{"compound": "Mg2CdHgSe4", "space_group": "P3m1", "system": "(11-20) surface, 4.3 Å film", "method": "HSEsol", "calculated band gap [eV]": 3.09}
{"compound": "bcc hafnium", "method": "LDA", "calculated band gap [eV]": 0.00, "experiment": "Hf (P63/mmc): band gap = 0 eV (a metal, no gap)"}
{"compound": "U2Ru2Sn", "space_group": "P4/mbm", "system": "(100) surface, 7.5 Å film", "method": "PBEsol+SOC", "calculated band gap [eV]": 0.00}
{"compound": "(100) Co2 Ni1 Ta1 surface", "space_group": "I4̄m2", "system": "t_film = 9.0 Å", "method": "HSE06", "calculated band gap [eV]": 0.00}
{"compound": "HfS₂ (hafnium disulphide)", "space_group": "Fd3̄m", "system": "(001) surface, t_film = 10.2 Å", "method": "HSE06", "calculated band gap [eV]": 1.67, "experiment": "bulk HfS2 (P-3m1): band gap = 1.96 eV"}
{"compound": "(101̄0) Cu1 Pd2 Sc3 surface", "space_group": "P3̄m1", "system": "t_film = 4.0 Å", "method": "PBEsol", "calculated band gap [eV]": 0.00}
{"compound": "HfZr2S3Se3", "space_group": "Cm", "method": "HSE06+D3", "calculated band gap [eV]": 1.33}
{"compound": "K2LiGaAs2", "space_group": "Cmce", "system": "(110) surface, 4.8 Å film", "method": "HSE06", "calculated band gap [eV]": 1.54}
{"compound": "Al2 Ni1 Ta1", "system": "(110)-cut slab, ca. 8 Å thick, in the ordered crystal's own setting, outermost Al sites occupied by Ga", "method": "HSE06", "calculated band gap [eV]": 0.00}
{"compound": "(110) Cu1 S3 Sc1 Sn1 surface", "space_group": "Cmc2₁", "system": "t_film = 10.8 Å", "method": "TM", "calculated band gap [eV]": 1.42}
{"compound": "EuRhSi3", "space_group": "I4mm", "method": "r2SCAN", "calculated band gap [eV]": 0.00}
{"compound": "Ba2 Bi1 Li2 Sb1", "space_group": "Imma", "method": "HSE06", "calculated band gap [eV]": 0.71}
{"compound": "Pd1 Sc2 Zr1", "space_group": "P4/mmm", "method": "WC", "calculated band gap [eV]": 0.00}
{"compound": "(111) At6 Cs2 Po1 surface", "space_group": "Fm3̄m", "system": "t_film = 20.7 Å", "method": "HSE06", "calculated band gap [eV]": 1.77}
{"compound": "(100) Sc7 Y3 surface", "space_group": "C2/m", "system": "t_film = 8.3 Å", "method": "HSE06", "calculated band gap [eV]": 0.00}
{"compound": "2H-tungsten disulphide", "system": "isolated sheet, 1-layer slab", "method": "HSE06@PBE", "calculated band gap [eV]": 2.35, "experiment": "WS2 (single layer 1H, P63/mmc): band gap = 2.4 eV (monolayer, film)"}
{"compound": "ZrTi5C6", "space_group": "C2/m", "system": "(010) surface, 13.9 Å film", "method": "PBEsol", "calculated band gap [eV]": 0.00}
{"compound": "NiV2F12", "space_group": "P-1", "system": "sheet, 1 layer", "method": "HISS", "calculated band gap [eV]": 4.07}
{"compound": "(100) Ge1 Ru1 Si1 surface", "space_group": "P4/nmm", "system": "t_film = 10.2 Å", "method": "HISS+SOC", "calculated band gap [eV]": 0.00}
{"compound": "TlNiO₃ (thallium nickelate)", "space_group": "Pnma", "system": "(001) surface, t_film = 7.8 Å", "method": "HISS", "remark": "doubtful", "calculated band gap [eV]": 1.15}
{"compound": "PdAu3Al", "space_group": "C2/m", "system": "(110) surface, 11.4 Å film", "method": "PBEsol", "calculated band gap [eV]": 0.00}
{"compound": "Cu2P", "space_group": "Fm-3m", "system": "(111) surface, 15.6 Å film", "method": "HSE06", "calculated band gap [eV]": 0.00}
{"compound": "(110) Al1 Cu2 Ta1 surface", "space_group": "P4/mmm", "system": "t_film = 6.1 Å", "method": "optB88-vdW", "calculated band gap [eV]": 0.00}
{"compound": "HgBr2", "space_group": "P-3m1", "system": "sheet, 2 layers", "method": "HSE06+D3", "calculated band gap [eV]": 2.96, "experiment": "bulk HgBr2 (Cmc21): band gap = 3.3 eV"}
{"compound": "Cd1 Pb1 S2 Se2 Sn2", "space_group": "C2/m", "method": "MS-PBEl", "calculated band gap [eV]": 0.58}
{"compound": "(010) Pt1 Si2 surface", "space_group": "Pnnm", "system": "t_film = 12.0 Å", "method": "HSE12+SOC", "calculated band gap [eV]": 0.00}
{"compound": "Cu1 Si1 Sr2", "space_group": "R3m", "method": "HSE06", "calculated band gap [eV]": 0.00}
{"compound": "C3 Ti2 V1", "space_group": "I4/mmm", "method": "MGGAC", "calculated band gap [eV]": 0.00}
{"compound": "(112̄0) Ba1 Co2 F6 surface", "space_group": "P3̄1m", "system": "t_film = 5.3 Å", "method": "HISS", "calculated band gap [eV]": 6.16}
{"compound": "(010) β-NaFeO2-type cadmium germanium nitride surface", "system": "t_film = 3.4 Å", "method": "HSEsol+SOC", "calculated band gap [eV]": 2.41}
{"compound": "(101̄1) C1 Ti4 surface", "space_group": "R3̄m", "system": "t_film = 5.1 Å", "method": "r²SCAN+D3(BJ)-ATM", "calculated band gap [eV]": 0.00}
{"compound": "Hf2AlC MAX phase", "space_group": "P63/mmc", "system": "(10-10) surface, 5.6 Å film", "method": "r2SCAN", "calculated band gap [eV]": 0.00}